First-principles data

compound	space group	system	theory	remark	calculated band gap [eV]	measured
NaCl-type YbTe	-	-	HSE03	4f levels left out	1.9	band gap = 1.75 eV (upper end of a quoted experimental range)
monoclinic In$_3$Sn$_2$(110) surface	C2/m, no. 12	9.2 Å slab	PBE	-	0.0	-
MgZnF4	Cmmm	(100) surface, 9.7 Å film	LDA	-	4.2	-
A-type Sc$_2$O$_3$(0001) surface	-	16.7 Å slab	PBE	-	3.7	bulk Sc2O3 (Ia-3): band gap = 6.0 eV (approximate)
orthorhombic Ga$_2$InP$_2$As	Imm2, no. 44	-	LDA	-	0.5	-
monoclinic Na$_8$Tl$_2$ClF$_7$Br$_2$	Pm, no. 6	-	HSE06@PBE	-	1.6	-
chalcopyrite AgAlTe$_2$(110) surface	-	11.0 Å slab	HSE06@PBE	-	2.1	bulk AgAlTe2 (chalcopyrite, I-42d): band gap = 2.27 eV (direct)
monoclinic Zn$_5$S$_3$Te$_2$(100) surface	C2, no. 5	13.4 Å slab	PBEsol	-	1.2	-